2H-SnS2 (space group P-3m1), +1.2% shear strain between [1-100] and [11-20]
functional: r²SCAN0
calculated band gap: 3.26 eV
experiment: SnS2 (P-3m1): band gap 2.21 eV (single crystal, grown by chemical vapor transport)

NaBrF (space group I4/mmm), on the lattice of NaClF
functional: DFT-HSE06
calculated band gap: 1.87 eV

Cs₂MoOBr₅ (space group I4mm)
functional: BEEF-vdW
calculated band gap: 0.81 eV

PbZn₂O₃ (space group Immm), at 10 GPa
functional: AM05
calculated band gap: 1.67 eV

cubic antiperovskite Ca₃GeO, at 4 GPa
functional: LAK
calculated band gap: 0.18 eV
experiment: Ca3GeO (Imma) at ambient pressure: band gap 0.8 eV (powder, diffuse reflectance)

AlO (space group Imm2), on the lattice of GaO
functional: HSE12s
calculated band gap: 3.31 eV

NaTaS₃ (space group Pnma), at 3 GPa
functional: DFT-HSE06
calculated band gap: 0.30 eV

ScTlF₆ (space group R-3)
functional: DFT-r2SCAN
calculated band gap: 4.62 eV

SbOBr (space group P4/nmm), +4.5% biaxial strain in the (001) plane
functional: LDA (VWN)
calculated band gap: 1.18 eV

PtPd2Zn6 (space group C2/m), -1.5% biaxial strain in the (001) plane
functional: r²SCAN+SOC
calculated band gap: 0.00 eV

Cd2Pb3SnS6 (space group P3m1)
functional: DFT (LDA)
calculated band gap: 0.36 eV

InGa₃BBi₅ (space group R3m), on the lattice of InGa3BSb5
functional: DFT-PBEsol
calculated band gap: 0.00 eV